Calculated properties

MgYScAl (F-43m, #216) by r2SCAN meta-GGA → resistivity ρ at 300 K 27.8 μΩ·cm
RuRh2Pt (P4/mmm) by r2SCAN meta-GGA → resistivity ρ at 300 K 8.4 μΩ·cm
Ti2GaN (R-3m) by r2SCAN meta-GGA → resistivity ρ at 300 K 23.9 μΩ·cm
MnP-type WP (Pnma), -1% uniaxial strain along [100] by DFT (PBEsol) → resistivity ρ at 300 K 35.4 μΩ·cm; vs expt.: unstrained WP (orthorhombic MnP-type (B31), Pnma): resistivity = 40 μΩ cm (single crystal, 295 K, four-probe resistivity)
BaRh2Ge2 (I4/mmm, #139) by DFT (PBEsol) → resistivity ρ at 300 K 19.3 μΩ·cm
C49 ZrSi2 by r2SCAN meta-GGA → resistivity ρ at 300 K 16.9 μΩ·cm; vs expt.: resistivity = 35 μΩ cm (295 K)
ScHfAl (P4/nmm, #129) by r2SCAN meta-GGA → resistivity ρ at 300 K 69.8 μΩ·cm
TaW2Ti (C2/m, #12) by DFT (PBEsol) → resistivity ρ at 300 K 13.1 μΩ·cm